Computed values

BaO3Sn (R-3, no. 148) (pressurized to 5 GPa) was studied in r²SCAN, where its calculated E_gap equals 3.64 eV. In experiments on BaO3Sn (cubic perovskite, Pm-3m) at ambient pressure, the band gap is 2.95 eV (single crystal, optical transmission).
LaMnNP (P4/nmm, no. 129) ((001)-plane biaxial strain: +1.5%) was studied in HSE06, where its calculated E_gap equals 0.00 eV.
Within HSE06, Cd2Mg3Pt2 (R-3m, no. 166) is found to have a calculated E_gap of 0.00 eV.
Within HISS, GeIr3 (Pm-3m, no. 221) is found to have a calculated E_gap of 0.00 eV.
Within rVV10, HfTiPtS6 (Cm) is found to have a calculated E_gap of 0.65 eV.
LaPb2Pt2 (P4/nmm, no. 129) (in the LaPt2Ge2 lattice) was studied in PBEsol, where its calculated E_gap equals 0.00 eV.
Cu2Rh7Sr3 (R-3m, no. 166) (pressurized to 10 GPa) was studied in r²SCAN, where its calculated E_gap equals 0.00 eV.
Within LDA, Co5Ni (Cmmm, no. 65) (uniaxial ε_[100] = +1.6%, ε⊥ = 0) is found to have a calculated E_gap of 0.00 eV.
Co5IrNi4 (P3m1, no. 156) was studied in PBEsol+DMFT, where its calculated E_gap equals 0.00 eV.
Within HSE06, CoFO (P4_12_12, no. 92) (in the TiOF lattice) is found to have a calculated E_gap of 1.79 eV.
Within HSE06+D3(BJ), C16H4F10N4 (P-1, no. 2) (pressurized to 2 GPa) is found to have a calculated E_gap of 3.17 eV.
AgAl3Cu3 (P1, no. 1) (P1-ordered, unlike-pair fraction 50%) was studied in LDA, where its calculated E_gap equals 0.00 eV.